crystal	space group	functional	mean atomic volume [Å^3/atom]	measured
cubic Sr₂MgWO₆	-	r2SCAN+rVV10	12.3	-
tetragonal NaZnBi	P4/nmm	DFT (r2SCAN)	25.8	-
Rb2PdO2	Immm	DFT-PBEsol	17.5	-
trigonal Sc₂In₄O₉	P3̄c1	DFT (r2SCAN)	12.4	-
hexagonal LiGaGe	P6₃mc	r2SCAN+rVV10	16.9	volume = 17.07 Å³/atom (diffraction)
tetragonal CsHgF	P4/nmm	hybrid DFT (HSE06)	37.4	-
rhombohedral Y₃Th₃H₈F₁₃	R3m	DFT (r2SCAN)	14.6	-
orthorhombic Al₂SiCN₂	Imm2	DFT (r2SCAN)	10.4	-
Ge(SeO3)2	Pa-3	r2SCAN+D4	13.0	-
ZnAlSbTe	R3m	DFT (r2SCAN)	29.0	-
rhombohedral Mg₂Ti₃B₂O₄	R3̄m	DFT (r2SCAN)	9.3	-
trigonal In₂Sb	P3̄m1	DFT-PBEsol	28.1	-
tetragonal Rh₂BeH₂	I4/mmm	DFT (r2SCAN)	8.0	-
YCuPb	P63mc	DFT-PBEsol	21.7	-
tetragonal TlBa₂O₃F	I4mm	r2SCAN+rVV10	18.1	-
trigonal CsPd₆B₂	P3̄1m	DFT (r2SCAN)	20.7	-